First-principles data

At the PET-OMat-S (machine-learned potential) level, IrCo₂Ga₃ [#123] shows a mean atomic volume of 12.8 A^3/atom. When unstrained BaAlGeH (P3m1) is measured, the volume is 21.32 Å³/atom (300 K, diffraction). According to PBEsol, BaAlGeH [#156] (-1.5% uniaxial strain along [0001]) has a mean atomic volume of 20.4 A^3/atom. At the PBE+D3(BJ) level, MoTeSe [#160] (+3% biaxial strain in the (0001) plane) shows a mean atomic volume of 22.5 A^3/atom. According to PBEsol, KAgWCl₆ [#216] has a mean atomic volume of 23.8 A^3/atom. According to PET-OMat-S (machine-learned potential), AlGaZnO₄ [#160] has a mean atomic volume of 10.7 A^3/atom. In experiments on Mo (Im-3m), the volume is 15.58 Å³/atom (diffraction). According to AM05, body-centered cubic Mo has a mean atomic volume of 15.3 A^3/atom. At the SevenNet-l3i5 (machine-learned potential) level, CdGeN₂ [#156] shows a mean atomic volume of 14.0 A^3/atom. According to PBEsol, ScInO3 [R32] (-0.5% uniaxial strain along [1-100]) has a mean atomic volume of 12.1 A^3/atom. At the PBEsol level, Fe5CoNi4 [P2/m] (+0.5% biaxial strain in the (001) plane) shows a mean atomic volume of 10.8 A^3/atom. In the lab, WC (P-6m2) shows a volume of 10.38 Å³/atom (diffraction). At the r²SCAN level, WC [#186] shows a mean atomic volume of 12.7 A^3/atom. At the PBE level, Na₄SSe [#38] shows a mean atomic volume of 22.2 A^3/atom. At the PBEsol level, Rh₃Al [#187] shows a mean atomic volume of 13.6 A^3/atom. At the MACE-MPA-0 (machine-learned potential) level, LaBiFe₂O₆ [#146] shows a mean atomic volume of 12.8 A^3/atom. At the PBE level, SrHg₂Si₂ [#44] (-2.4% biaxial strain in the (001) plane) shows a mean atomic volume of 23.1 A^3/atom. At the AM05 level, TiPdZn₂ [#225] (+2.4% uniaxial strain along [110]) shows a mean atomic volume of 13.9 A^3/atom. Measurements on Zr (P63/mmc) find a volume of 23.28 Å³/atom (diffraction). At the PBEsol level, hcp Zr shows a mean atomic volume of 22.5 A^3/atom.